Within DFT-r2SCAN, tetragonal Pb3Mg3S2Se4 (P4mm) is found to have an enthalpy of formation of -0.99 eV atom⁻¹.
ZrSiC2 (P63mc) was studied in DFT-r2SCAN, where its density ρ equals 4.444 g/cm3, its average nearest-neighbor distance equals 1.954 Å, its a-axis length equals 3.374 Å, its length of lattice vector c equals 10.87 Å and its average of the 4 shortest interatomic distances from the Zr site equals 2.144 Å.
orthorhombic Ti3Zn (Pmm2) ((001) plane strained biaxially by -0.75%) was studied in DFT-PBEsol, where its density of states within about 0.2 eV of the Fermi energy equals 1.044 states/eV per atom, its Fermi velocity averaged over the Fermi surface equals 1.545 10⁵ m/s, its energy relative to the unstrained structure equals 1.674 meV atom⁻¹ and its average of the two in-plane principal stresses (tension taken as positive) equals -1.502 GPa.
4H-zinc sulfide ((0001) plane strained biaxially by +3%) was studied in CHGNet 0.3.0+D3(BJ) (machine-learned potential), where its average volume per atom equals 20.2 A^3/atom. In experiments on unstrained ZnS (4-layer polytype, P63mc), the volume is 19.81 Å³/atom (diffraction).
trigonal ScInCS (P3m1) was studied in PBE+D3(BJ), where its arithmetic mean of the Voigt and Reuss shear moduli equals 21.12 GPa, its E_Hill equals 56.92 GPa, its elastic stiffness coefficient c11 equals 115.1 GPa, its elastic stiffness coefficient c12 equals 50.71 GPa and its elastic stiffness coefficient c13 equals 36.23 GPa.
Within DFT-PBEsol, orthorhombic KScHf2O6 (Amm2) is found to have a harmonic mean of the directional hole effective masses of 1.792 m_e.
Within DFT-r2SCAN, trigonal NiCu7In4 (P-3m1) is found to have a density of states within about 0.4 eV of the Fermi energy of 0.253 states/eV per atom.
Within rSCAN, tetragonal CaSrAl7Ge (P4mm) (lattice parameters set to BaSrAl7Ge values) (remark: doubtful) is found to have a density of states within about 0.2 eV of the Fermi energy of 0.279 states/eV per atom.